First-principles data

1. In4Ga2P3As3 (Cm): DFT-PBEsol lattice parameter a 18.04 Å, lattice parameter b 4.127 Å, lattice constant c 8.225 Å, density 5.104 g/cm^3, average nearest-neighbour interatomic distance 2.493 Å, lattice angle β of the conventional cell 103.2 degrees
2. ordered Ba0.5Sr0.5CrO3 (Fm-3m, No. 225): DFT-PBEsol (remark: not the ground state) net spin moment 0.40 Bohr magnetons per atom
3. rock-salt magnesium sulfide (Fm-3m, No. 225): GW (G0W0@PBEsol) computed Eg^dir 5.194 eV
4. CGe7Si8 (F-43m, No. 216), under biaxial strain of +2% in the (001) plane: DFT-PBEsol mean density of states in a window of roughly ±0.4 eV centred on EF 0.110 states/eV per atom, half-trace of the in-plane stress tensor (compression negative) 2.820 GPa
5. scrutinyite (lead dioxide), under biaxial strain of +2% in the (100) plane: DFT (LDA) (remark: doubtful: it relaxed to a cell whose proportions differ from the given one's by over 8%) E(ε) − E(0) 3.513 meV per atom, half-trace of the in-plane stress tensor (compression negative) 1.915 GPa
6. alpha-CsPbI3 (Pm-3m): DFT-PBE V/N 53.5 Å³ per atom [measured: CsPbI3 (Pnma): volume = 44.51 Å³/atom (295 K, diffraction)]
7. Fe3Pt (P-4m2): DFT-PBEsol mean density of states in a window of roughly ±0.4 eV centred on EF 1.285 states/eV per atom, maximum site-projected spin moment 2.317 μB [measured: Fe3Pt (Pm-3m): ordered moment = 2.7 μB (for Fe)]
8. Cs2NaBiI6 (Fm-3m), +1.5% biaxial strain in the (111) plane, other dimensions held: revPBE+D3(BJ) computed band gap 1.98 eV
9. GeSe6SiSn (P2, No. 3), ε_biax = +1.6% in the (100) plane, all other strains zero: HSE06@PBE computed band gap 0.99 eV
10. AlAs5Ga5P (Pm, No. 6): HSEsol computed Eg^dir 1.350 eV
11. Rb2VPAs (Immm), at 3 GPa: DFT (LDA) electronic DOS g(EF) 0.401 states/eV per atom, electron spin polarization in an energy window around EF 32.05 %, maximum site-projected spin moment 1.983 μB
12. RhGe (Pm-3m), +4.5% shear strain between [110] and [001]: SCAN mean density of states in a window of roughly ±0.2 eV centred on EF 1.054 states/eV per atom, average vF 3.755 10⁵ m/s, E(ε) − E(0) 4.110 meV per atom, shear stress 2.013 GPa
13. GeSb2Se4, nanosheet: DFT (LDA) (remark: doubtful) ionization energy 4.99 eV
14. Au3O8Pb2Sb3 (R32, No. 155): TPSS computed band gap 0.00 eV
15. WS2, sheet: hybrid DFT (HSE06) computed band gap 0.31 eV
16. CoFeGd3 (C2/m, No. 12): PBE+U V/N 23.8 Å³ per atom
17. Na3As-type sodium antimonide: DFT-PBEsol GH 12.71 GPa, modulus of elasticity (Hill average) 31.60 GPa, C11 43.31 GPa, C12 15.51 GPa, C13 4.67 GPa
18. ScAlN2 (P4/mmm): DFT (r2SCAN) formation energy from the elements -1.65 eV per atom
19. GeSiW (C2/m, No. 12): DFT-PBEsol V/N 14.2 Å³ per atom
20. AlOs2V (Fm-3m, No. 225): DFT-PBEsol mean density of states in a window of roughly ±0.2 eV centred on EF 0.279 states/eV per atom, average vF 3.661 10⁵ m/s
21. L21 Co2MnSb: WC computed band gap 0.00 eV
22. ordered Ta0.5Nb0.5N (Pmm2, No. 25), at 10 GPa: revPBE V/N 10.7 Å³ per atom
23. HfN2Nb (Cm, No. 8): DFT-PBEsol V/N 10.9 Å³ per atom
24. copper aluminum oxide (P4mm, No. 99): DFT-PBE (remark: without LO-TO splitting) ω_max(Γ) 803 cm⁻¹ [measured: CuAlO2 (delafossite, R-3m): highest zone-centre phonon = 767 cm⁻¹ (powder, Raman spectroscopy)]
25. Fe2Li3NiO6 (C2/m, No. 12): DFT (r2SCAN) net spin moment 0.92 Bohr magnetons per atom
26. Ca2FeMoO6 (P21/c): PBE+U formation energy from the elements -2.60 eV per atom
27. ordered BiSbS1.5Se1.5 (R3m, No. 160), +1.5% uniaxial strain parallel to [1-100]: PBE+D3(BJ) V/N 26.0 Å³ per atom
28. AlGa5N6 (P3m1, No. 156), ε_biax = +2.4% in the (0001) plane, all other strains zero: GW (G0W0@PBE) computed band gap 3.01 eV
29. ordered SrHf0.5Ti0.5O3 (Pmm2, No. 25), under biaxial strain of -3% in the (001) plane: DFT (r2SCAN) (remark: doubtful) CBM effective mass 1.62 m0
30. hafnium diselenide, nanosheet: DFT (r2SCAN) (remark: without LO-TO splitting) ω_max(Γ) 230 cm⁻¹
31. Tl3Cu5O4 (C2): DFT (r2SCAN) V/N 18.1 Å³ per atom
32. AlGaIn4P6 (Cm, No. 8), +3% strain along the [100] axis, no transverse cell relaxation: DFT-PBEsol CBM effective mass 0.07 m0